When CoNiCu2 (P4mm, tetragonal) is calculated with PET-OMat-S (machine-learned potential), the second-order elastic constant C44 is 98.79 GPa, the ν_H is 0.316, the polycrystalline longitudinal sound velocity is 5.367 km s⁻¹, the v_t (polycrystal) is 2.781 km s⁻¹ and the elastic-constant Debye temperature T_D is 413.1 K.

We ran PET-MAD-S 1.6 (machine-learned potential) on TaSnC2 (P63mc, hexagonal) and found that its second-order elastic constant C44 is 52.19 GPa and its highest phonon frequency at q = 0 for the cell used in the calculation is 687.9 cm-1.

When SnGeS2Se2 (P3m1, trigonal) (2/2 superlattice) is calculated with PET-MAD-S 1.6+D3(BJ) (machine-learned potential), the second-order elastic constant C44 is 9.21 GPa and the ν_H is 0.289.

When AlInB2Sb4 (P-4m2) (1 + 1 superlattice) is calculated with MACE-MPA-0 (machine-learned potential) (remark: doubtful: it relaxed to a cell whose proportions differ from the given one's by over 8%), the second-order elastic constant C44 is 24.33 GPa, the ν_H is 0.366, the Vickers hardness (empirical model) is 2.774 GPa, the polycrystalline longitudinal sound velocity is 3.989 km s⁻¹, the v_t (polycrystal) is 1.834 km s⁻¹ and the elastic-constant Debye temperature T_D is 211.2 K.

When Ta2MoWN4 (P-6m2, hexagonal) (1/1 superlattice) is calculated with PET-OMat-S (machine-learned potential), the second-order elastic constant C44 is 154.5 GPa, the ν_H is 0.280, the polycrystalline longitudinal sound velocity is 6.571 km s⁻¹, the v_t (polycrystal) is 3.632 km s⁻¹ and the elastic-constant Debye temperature T_D is 548.1 K.

When Co3SiGe (P-6m2) (1 + 1 superlattice) is calculated with PET-OMat-S (machine-learned potential), the second-order elastic constant C44 is 38.87 GPa, the highest phonon frequency at q = 0 for the cell used in the calculation is 347.8 cm-1, the ν_H is 0.355, the polycrystalline longitudinal sound velocity is 5.837 km s⁻¹, the v_t (polycrystal) is 2.768 km s⁻¹ and the elastic-constant Debye temperature T_D is 399.2 K.

When Ni4Co (I4/m) is calculated with MEAM (force field), the second-order elastic constant C44 is 127.2 GPa, the highest phonon frequency at q = 0 for the cell used in the calculation is 307.0 cm-1, the ν_H is 0.294, the polycrystalline longitudinal sound velocity is 5.977 km s⁻¹, the v_t (polycrystal) is 3.227 km s⁻¹ and the elastic-constant Debye temperature T_D is 482.5 K.

When NiFe2Co (P-6m2, hexagonal) is calculated with PET-OMat-S (machine-learned potential), the second-order elastic constant C44 is 38.87 GPa and the highest phonon frequency at q = 0 for the cell used in the calculation is 276.0 cm-1.

We ran MACE-MPA-0 (machine-learned potential) on LuYO3 (P3m1, trigonal) and found that its second-order elastic constant C44 is 83.50 GPa, its highest phonon frequency at q = 0 for the cell used in the calculation is 493.3 cm-1, its ν_H is 0.357, its polycrystalline longitudinal sound velocity is 5.316 km s⁻¹, its v_t (polycrystal) is 2.506 km s⁻¹ and its elastic-constant Debye temperature T_D is 354.6 K.

We ran MACE-MPA-0 (machine-learned potential) on CoNiPtCu3 (P3m1) (1 + 1 superlattice) and found that its second-order elastic constant C44 is 50.98 GPa, its highest phonon frequency at q = 0 for the cell used in the calculation is 251.3 cm-1, its ν_H is 0.330, its polycrystalline longitudinal sound velocity is 4.749 km s⁻¹, its v_t (polycrystal) is 2.392 km s⁻¹ and its elastic-constant Debye temperature T_D is 344.1 K.

When ZnCdHg4S2Te4 (P3m1, trigonal) (1/1 superlattice) is calculated with PET-MAD-S 1.6 (machine-learned potential), the second-order elastic constant C44 is 13.07 GPa.

When HfWN2 (P-6m2, hexagonal) is calculated with PET-MAD-S 1.6 (machine-learned potential), the second-order elastic constant C44 is 176.3 GPa, the highest phonon frequency at q = 0 for the cell used in the calculation is 647.6 cm-1, the ν_H is 0.250, the polycrystalline longitudinal sound velocity is 5.801 km s⁻¹, the v_t (polycrystal) is 3.351 km s⁻¹ and the elastic-constant Debye temperature T_D is 504.0 K.

When AlGaCO (R3m, rhombohedral) (1/1 superlattice) is calculated with MACE-MPA-0 (machine-learned potential), the second-order elastic constant C44 is 47.63 GPa and the highest phonon frequency at q = 0 for the cell used in the calculation is 658.3 cm-1.

We ran PET-OMAD-S (machine-learned potential) on KSnSb (P63mc, hexagonal) and found that its second-order elastic constant C44 is 13.83 GPa, its ν_H is 0.259, its polycrystalline longitudinal sound velocity is 2.990 km s⁻¹, its v_t (polycrystal) is 1.705 km s⁻¹ and its elastic-constant Debye temperature T_D is 171.5 K.

When 2H-tungsten(IV) selenide (P63/mmc, hexagonal) is calculated with PET-OMat-S+D3(BJ) (machine-learned potential), the second-order elastic constant C44 is 16.69 GPa and the ν_H is 0.233. Experimentally, WSe2 (2H, P63/mmc) has a C44 of 18.6 GPa (few layers, 300 K, Raman spectroscopy with linear chain analysis).

When CdZn3SeSTe2 (P3m1) (1 + 1 superlattice) is calculated with Stillinger-Weber (force field), the second-order elastic constant C44 is 27.15 GPa, the highest phonon frequency at q = 0 for the cell used in the calculation is 404.6 cm-1, the ν_H is 0.318, the polycrystalline longitudinal sound velocity is 4.605 km s⁻¹, the v_t (polycrystal) is 2.380 km s⁻¹ and the elastic-constant Debye temperature T_D is 268.2 K.

When rutile tin(IV) oxide (P42/mnm, tetragonal) is calculated with RPBE, the second-order elastic constant C44 is 80.61 GPa, the ν_H is 0.279, the polycrystalline longitudinal sound velocity is 6.397 km s⁻¹, the v_t (polycrystal) is 3.541 km s⁻¹ and the elastic-constant Debye temperature T_D is 500.5 K. In the lab, it shows a C44 of 103.1 GPa (cassiterite (rutile structure), 298 K), a Poisson's ratio of 0.29 (298 K), a longitudinal speed of sound of 7.05 km/s, a transverse speed of sound of 3.84 km/s (rutile) and a Debye temperature of 570 K.

When WMoSe4 (P-6m2, hexagonal) is calculated with GFN1-xTB (tight binding), the second-order elastic constant C44 is 10.33 GPa and the ν_H is 0.249.

When Fe2Rh2N (P4/mmm, tetragonal) is calculated with SevenNet-0 (machine-learned potential), the second-order elastic constant C44 is 25.07 GPa, the highest phonon frequency at q = 0 for the cell used in the calculation is 375.1 cm-1, the ν_H is 0.398, the polycrystalline longitudinal sound velocity is 5.956 km s⁻¹, the v_t (polycrystal) is 2.456 km s⁻¹ and the elastic-constant Debye temperature T_D is 361.7 K.

We ran GFN1-xTB (tight binding) on AlInGa4P6 (P3m1) (1 + 1 superlattice) and found that its second-order elastic constant C44 is 32.80 GPa.

We ran PET-OMAD-S (machine-learned potential) on CsSnBrI2 perovskite (P4/mmm) and found that its second-order elastic constant C44 is 4.19 GPa.

When Hg2Zn2Se2TeS (P3m1, trigonal) (1/1 superlattice) is calculated with PET-OMat-S+D3(BJ) (machine-learned potential), the second-order elastic constant C44 is 15.15 GPa, the ν_H is 0.357, the polycrystalline longitudinal sound velocity is 3.316 km s⁻¹, the v_t (polycrystal) is 1.562 km s⁻¹ and the elastic-constant Debye temperature T_D is 176.0 K.

We ran MACE-MPA-0 (machine-learned potential) on Sr2TaSnO6 (P4/mmm) and found that its second-order elastic constant C44 is 55.36 GPa, its highest phonon frequency at q = 0 for the cell used in the calculation is 580.4 cm-1, its ν_H is 0.202, its polycrystalline longitudinal sound velocity is 5.202 km s⁻¹, its v_t (polycrystal) is 3.178 km s⁻¹ and its elastic-constant Debye temperature T_D is 434.7 K.

We ran PET-OMat-S+D3(BJ) (machine-learned potential) on AlBNAs (P-6m2, hexagonal) and found that its second-order elastic constant C44 is 3.30 GPa.